Calculated properties

| Crystal | Symmetry | Case | Method | Result | experiment |
|---|---|---|---|---|---|
| TlAtF6 | Cmme | - | r²SCAN | crystal density 6.35 g/cm³; E_compound − E_competing phases -83 meV atom⁻¹ | - |
| RbAlSiS4 | I-4 | - | QSGW | minimum direct band gap (QSGW) 6.84 eV | - |
| Mn2B6O11 | P4bm, no. 100 | double counting: following, kelvin: 600 | PBEsol+DMFT at 600 K | proportion of states on the magnetic ions at the poorer edge of the DMFT band gap, defined as 0 if the gap is absent or set by a broad band 58 %; site-averaged persistent magnetic moment μ_Mn in DMFT 4.9 μB | - |
| CoPd2 | I4/mcm | - | GGA-PBE | heat of formation 0.09 eV per atom | - |
| sodium gadolinium sulfide | R-3m, no. 166 | - | GGA-PBE | bulk modulus K 43 GPa | - |
| cesium vanadium oxide Cs2V4O11 | C2/m, no. 12 | spin polarisation off | r2SCAN+U | calculated smallest valence-to-conduction band separation at the same k-point 2.84 eV | - |
| potassium sodium antimonide KNa2Sb | Fm-3m, no. 225 | - | r2SCAN+rVV10 | heat of formation -0.59 eV per atom | - |
| thorium protactinium carbide ThPaC2 | I4_1/amd, no. 141 | - | r²SCAN | crystal density 11.31 g/cm³; E_compound − E_competing phases 22 meV atom⁻¹; cohesive energy of the solid 7.37 eV per atom; DOS at the Fermi level 0.55 per eV per atom | - |
| intermetallic Mn2RuPt | Fm-3m, no. 225 | - | GGA-PBE | maximum local moment m_max 3.43 μB; J_s 0.00 T; Fermi-level spin polarization magnitude 0.0 %; energy by which FM order is favored over the best competing order -74 meV per magnetic atom | - |
| barium copper arsenide BaCuAs | P6_3/mmc, no. 194 | - | r2SCAN+rVV10 | heat of formation -0.91 eV per atom | - |
| calcium iodide | P4_2/m, no. 84 | - | r²SCAN | calculated band gap E_g 4.26 eV | CaI2 (P-3m1): band gap 6.0 eV |
| Cu2ZnGeS4 | P-42c | - | HSE | calculated smallest valence-to-conduction band separation at the same k-point 1.29 eV | Cu2ZnGeS4 (Pmn21): smallest direct gap 2.38 eV (300 K, electrolyte electroreflectance) |